* Rb3Nb2AsSe11 (space group Cc): vdW-DF-cx average volume per atom 28.6 Å^3/atom; vs measured: volume 29.12 Å³/atom (diffraction)
* CsCu₂I₃ (space group Cmcm, no. 63): r2SCAN+D4 average volume per atom 34.7 Å^3/atom; vs measured: volume 34.94 Å³/atom (diffraction)
* wurtzite InN (space group P63mc): HSEsol computed Eg 0.74 eV; vs measured: band gap 0.7 eV (300 K, direct)
* lithium magnesium orthophosphate (space group Pnma, no. 62): DFT-r2SCAN atomization energy per atom 5.35 eV per atom
* HfAu (space group P4/nmm): DFT-PBE formation energy from the elements -0.55 eV per atom
* CdI2-type GeI2 (space group P-3m1): r2SCAN0 unit-cell edge length a 4.259 Å, c lattice constant 7.152 Å; vs measured: a = 4.249 Å (CdI2 type)
* Tl₂BiP₂S₇ (space group C2/c, no. 15), on the r2SCAN+rVV10 structure: DD-RSH-CAM with spin-orbit coupling computed direct band gap 2.76 eV
* lawsonite (CaAl₂Si₂O₇(OH)₂·H₂O) (space group Cmcm, no. 63): HSE06+D3 computed direct band gap 7.36 eV
* YNiGe₃ (space group Cmmm, no. 65): r2SCAN+D3 unit-cell edge length a 4.050 Å, unit-cell edge length b 21.402 Å, c lattice constant 4.055 Å; vs measured: a = 4.054, b = 21.52, c = 4.062 Å (orthorhombic SmNiGe3-type, 300 K, Cmmm setting, powder x-ray diffraction with Si reference, on the paper's own axes)
* alpha-titanium aluminium carbide 312: B3LYP (remark: without LO-TO splitting) highest phonon wavenumber at q = 0 (without LO–TO splitting) 667 cm^-1; vs measured: highest zone-centre phonon 663 cm⁻¹ (by Raman scattering)
* hexavanadium tridecaoxide (space group C2/m, no. 12): r2SCAN+rVV10 formation energy from the elements -2.63 eV per atom; vs measured: formation enthalpy -1062 kcal/mol (298 K)
* Ag₂Nb(S₂)(P₂S₆) (space group Pnma, no. 62): RPBE (remark: it relaxed far from the starting structure) formation energy from the elements -0.35 eV per atom
* CuSO₄·5H₂O (space group P-1, no. 2): DFT (LDA) average volume per atom 7.9 Å^3/atom; vs measured: volume 8.55 Å³/atom (295 K, diffraction)
* manganese thiophosphate (space group C2/m, no. 12): r2SCAN+D3 (remark: D3 may have made this false; in its own antiferromagnetic order) magnetization M 0.00 μB per atom
* rocksalt tin monotelluride: vdW-DF2 elastic stiffness constant C33 85.0 GPa, elastic stiffness constant C44 14.5 GPa, elastic stiffness constant C66 14.5 GPa; vs measured: C44 9.69 GPa (298 K)
* wolframite-type iron(II) tungstate: optB88-vdW unit-cell edge length a 4.683 Å, unit-cell edge length b 5.708 Å, c lattice constant 4.971 Å, unit cell parameter beta 89.32 °; vs measured: a = 4.725, b = 5.696, c = 4.95 Å (neutron powder diffraction, on the paper's own axes)
* zircon-type dysprosium orthovanadate: r2SCAN0 unit-cell edge length a 7.083 Å, c lattice constant 6.240 Å; vs measured: a = 7.143, c = 6.313 Å (zircon)
* samarium orthoniobate (space group C2/c, no. 15): r2SCAN+D3 (remark: of the electrons alone, at long wavelengths) refr. index 2.12, Δn 0.110
* pyrite-type nickel disulphide (space group Pa-3, no. 205): r2SCAN0 polycrystalline shear modulus G 69.2 GPa, E_iso 166 GPa, ν_iso 0.198, elastic stiffness constant C11 182 GPa, elastic stiffness constant C12 46.4 GPa, elastic stiffness constant C13 46.4 GPa
* thulium orthoferrite (space group Pnma, no. 62): r2SCAN0 unit-cell edge length a 5.520 Å, unit-cell edge length b 7.526 Å, c lattice constant 5.183 Å; vs measured: a = 5.576, b = 7.584, c = 5.251 Å (diffraction, on the paper's own axes)
* Tl2Te (space group C2/c): HSE06+D3 unit-cell edge length a 15.430 Å, unit-cell edge length b 8.831 Å, c lattice constant 30.713 Å, unit cell parameter beta 100.66 °
* iridium triarsenide (space group Im-3, no. 204): AM05 bulk elastic modulus 144 GPa; vs measured: bulk modulus 150 GPa (skutterudite)
* V₂GeC (space group P6₃/mmc, no. 194): PET-OMat, harmonic, on a structure that the potential relaxed and DFT didn't (remark: without LO-TO splitting) highest phonon wavenumber at q = 0 (without LO–TO splitting) 651 cm^-1
* zinc monoarsenide (space group Pbca, no. 61): rVV10 average volume per atom 20.6 Å^3/atom; vs measured: volume 19.46 Å³/atom (100 K, diffraction)